SnGeS2, nanosheet, -1.5% in-plane uniaxial strain perpendicular to the shortest lattice vector by rev-vdW-DF2 -> cell length a 3.888 Å, b 4.248 Å, ⟨d_NN⟩ 2.499 Å, thickness d from the bottommost to the topmost atom 8.291 Å, minimum first-shell coordination distance d_min of Sn 2.615 Å, maximum distance from Sn to its first-shell neighbors 2.684 Å
CdZn3O4 (space group Amm2) by PBE -> cell length a 3.347 Å, b 6.748 Å, unit cell dimension c 9.554 Å, ρ_calc 5.734 g/cc, ⟨d_NN⟩ 2.026 Å, minimum first-shell coordination distance d_min of Zn 1.974 Å
rhombohedral GeBiSbSe4 (space group No. 160) by PBE+D3(BJ) -> cell length a 3.854 Å, unit cell dimension c 39.54 Å, ρ_calc 7.045 g/cc, ⟨d_NN⟩ 2.767 Å
hexagonal lutetium orthoaluminate (space group No. 194) by r²SCAN -> cell length a 3.376 Å, unit cell dimension c 11.49 Å, ρ_calc 7.319 g/cc, ⟨d_NN⟩ 1.925 Å; vs lab value: a = 3.614, c = 10.5 Å; LuAlO3 (Pnma): density 8.4 g/cm³ (298 K, Ce-activated)
orthorhombic Sr2HfTiO6 (space group No. 38), under biaxial strain of -0.75% in the (001) plane by r²SCAN -> cell length a 7.900 Å, b 5.669 Å, unit cell dimension c 5.773 Å, ρ_calc 6.391 g/cc, ⟨d_NN⟩ 2.085 Å, minimum first-shell coordination distance d_min of O 1.871 Å
monoclinic ZrTiSe4 (space group No. 10), under biaxial strain of +0.5% in the (100) plane by PBE+D3(BJ) -> cell length a 5.909 Å, b 3.631 Å, unit cell dimension c 6.296 Å, ρ_calc 5.593 g/cc, ⟨d_NN⟩ 2.589 Å, minimum first-shell coordination distance d_min of Se 2.573 Å
pyrochlore indium digermanate, 6 GPa by r²SCAN -> cell length a 9.674 Å, ρ_calc 7.144 g/cc, ⟨d_NN⟩ 1.933 Å
tetragonal TaNbAl6 (space group No. 123), under biaxial strain of +0.5% in the (001) plane by PBEsol -> cell length a 3.845 Å, unit cell dimension c 8.520 Å, ρ_calc 5.744 g/cc, ⟨d_NN⟩ 2.719 Å, minimum first-shell coordination distance d_min of Al 2.719 Å, maximum distance from Al to its first-shell neighbors 2.874 Å
tetragonal Ba2HfNbO6 (space group No. 123), 8 GPa by PBEsol -> cell length a 4.061 Å, unit cell dimension c 8.132 Å, ρ_calc 7.949 g/cc, ⟨d_NN⟩ 2.189 Å
δ′-niobium(III) nitride (space group No. 194), 10 GPa by PBE -> cell length a 2.953 Å, unit cell dimension c 5.509 Å, ρ_calc 8.532 g/cc, ⟨d_NN⟩ 2.192 Å, minimum first-shell coordination distance d_min of N 2.192 Å, maximum distance from N to its first-shell neighbors 2.192 Å; vs lab value: NbN (δ', P63/mmc) at ambient pressure: a = 2.97, c = 5.55 Å; NbN (δ, cubic, B1 (rock-salt), Fm-3m) at ambient pressure: density 8.47 g/cm³ (calculated from X-ray lattice constants)
tetragonal MnCd2Ge (space group No. 111) by PBE -> cell length a 5.972 Å, unit cell dimension c 8.659 Å
CsK2Co2F9 (space group P63/mmc) by PBE+U -> cell length a 6.172 Å, unit cell dimension c 14.38 Å
trigonal SrGaGeH (space group No. 156) by PBEsol -> cell length a 4.214 Å, unit cell dimension c 4.885 Å, ρ_calc 5.106 g/cc
orthorhombic AgCuAl2 (space group No. 25), +4.5% [001] uniaxial strain by r²SCAN -> cell length a 2.807 Å, b 4.182 Å, unit cell dimension c 5.141 Å, ρ_calc 6.201 g/cc, ⟨d_NN⟩ 2.657 Å, minimum first-shell coordination distance d_min of Ag 2.701 Å
Sc2Ta2Al3 (space group P6/mmm), +1% biaxial strain in the (0001) plane by PBEsol -> cell length a 5.282 Å, unit cell dimension c 5.243 Å, ρ_calc 6.983 g/cc, ⟨d_NN⟩ 2.716 Å, minimum first-shell coordination distance d_min of Ta 2.510 Å, maximum distance from Ta to its first-shell neighbors 3.298 Å
CdSnO3 (space group R32), -1.5% biaxial strain in the (0001) plane by PBEsol -> cell length a 5.483 Å, unit cell dimension c 14.62 Å, ρ_calc 7.306 g/cc, ⟨d_NN⟩ 2.100 Å, minimum first-shell coordination distance d_min of Cd 2.171 Å, maximum distance from Cd to its first-shell neighbors 2.433 Å; vs lab value: unstrained CdSnO3 (perovskite type, Pnma): density 7.615 g/cm³ (X-ray cell volume)
orthorhombic CaAgO2 (space group No. 67), +1.2% [001] uniaxial strain by PBEsol -> cell length a 6.793 Å, b 9.027 Å, unit cell dimension c 3.434 Å, ρ_calc 5.676 g/cc, ⟨d_NN⟩ 2.188 Å, minimum first-shell coordination distance d_min of Ag 2.093 Å
cubic elpasolite Rb2KVF6, -2.4% [111] uniaxial strain by PBEsol -> cell length a 8.832 Å, ρ_calc 3.618 g/cc, ⟨d_NN⟩ 2.210 Å, minimum first-shell coordination distance d_min of Rb 3.039 Å, maximum distance from Rb to its first-shell neighbors 3.171 Å, average transverse strain 0.969 %; vs lab value: unstrained Rb2KVF6 (Fm-3m): a = 8.855 Å (diffraction); unstrained Rb2KVF6 (elpasolite, Fm-3m): density 3.59 g/cm³ (powder)
trigonal PbGe7 (space group No. 156) by PBEsol -> cell length a 4.098 Å, unit cell dimension c 13.65 Å, ρ_calc 5.982 g/cc, ⟨d_NN⟩ 2.495 Å, minimum first-shell coordination distance d_min of Pb 2.643 Å, maximum distance from Pb to its first-shell neighbors 2.714 Å
CdHgZn3Se5 (space group Imm2) by PBE -> cell length a 4.172 Å, b 4.172 Å, unit cell dimension c 29.92 Å, ρ_calc 5.764 g/cc, ⟨d_NN⟩ 2.533 Å
W3ReS8 (space group Pmm2), -2.4% uniaxial strain along [001] by PBE+D3(BJ) -> cell length a 3.162 Å, b 12.14 Å, unit cell dimension c 5.327 Å, ρ_calc 8.071 g/cc, ⟨d_NN⟩ 2.388 Å, minimum first-shell coordination distance d_min of S 2.365 Å
rhombohedral In8P7As (space group No. 146) by r²SCAN -> cell length a 10.27 Å, unit cell dimension c 12.55 Å, ρ_calc 5.263 g/cc, ⟨d_NN⟩ 2.537 Å, minimum first-shell coordination distance d_min of As 2.600 Å, maximum distance from As to its first-shell neighbors 2.680 Å
hexagonal TaMoPt2Se8 (space group No. 187), -1.6% [1-100] uniaxial strain by r²SCAN+rVV10 -> cell length a 3.419 Å, unit cell dimension c 25.12 Å, ρ_calc 8.396 g/cc, ⟨d_NN⟩ 2.544 Å, minimum first-shell coordination distance d_min of Se 2.499 Å, maximum distance from Se to its first-shell neighbors 2.595 Å
tetragonal CeAgCuGe2 (space group No. 119), under biaxial strain of +1% in the (001) plane by PBE -> cell length a 4.288 Å, unit cell dimension c 10.60 Å, ρ_calc 7.788 g/cc, ⟨d_NN⟩ 2.670 Å, minimum first-shell coordination distance d_min of Ge 2.470 Å, maximum distance from Ge to its first-shell neighbors 2.568 Å